r2SCAN meta-GGA run on tetragonal Au2MgO4 [No. 80] finished: volume = 12 Å³/atom
r2SCAN meta-GGA run on monazite-type CaSeO4 [P21/c] finished: volume = 13 Å³/atom
r²SCAN+rVV10 run on rhombohedral Ta2CBr2 [No. 166] finished: volume = 19 Å³/atom
r2SCAN meta-GGA run on tetragonal V2NaSe2F [No. 107] finished: volume = 21 Å³/atom
r²SCAN+rVV10 run on Li3BN2 [C2/m] finished: volume = 9 Å³/atom [experiment: Li3BN2 (P42/mnm): volume 9.45 Å³/atom (diffraction)]
r2SCAN meta-GGA run on β-PbLi [No. 221] finished: volume = 22 Å³/atom [experiment: volume 21.84 Å³/atom (diffraction)]
r²SCAN+D4 run on Hg2AuTe2F [Pm] finished: volume = 26 Å³/atom
r²SCAN+rVV10 run on AgTcCl6 [R-3] finished: volume = 22 Å³/atom
r2SCAN meta-GGA run on K2Na2ZnAs2 [R-3m] finished: volume = 32 Å³/atom
r²SCAN+rVV10 run on triclinic KMoO6As [No. 2] finished: volume = 14 Å³/atom [experiment: KMoO6As (Pnma): volume 13.70 Å³/atom (293 K, diffraction)]
r2SCAN meta-GGA run on tetragonal SnAgTe2 [No. 141] finished: volume = 28 Å³/atom
DFT (PBE) run on monoclinic InLiI4 [No. 5] finished: volume = 68 Å³/atom [experiment: InLiI4 (P21/c): volume 40.04 Å³/atom (diffraction)]
r²SCAN+rVV10 run on tetragonal ZnCsAsS4 [No. 82] finished: volume = 28 Å³/atom
r2SCAN meta-GGA run on hexagonal LaBa2F7 [No. 194] finished: volume = 17 Å³/atom
r²SCAN+rVV10 run on rhombohedral Ba2Tl2Se3 [No. 166] finished: volume = 34 Å³/atom
r²SCAN+rVV10 run on trigonal AlKGe3O8 [No. 164] finished: volume = 14 Å³/atom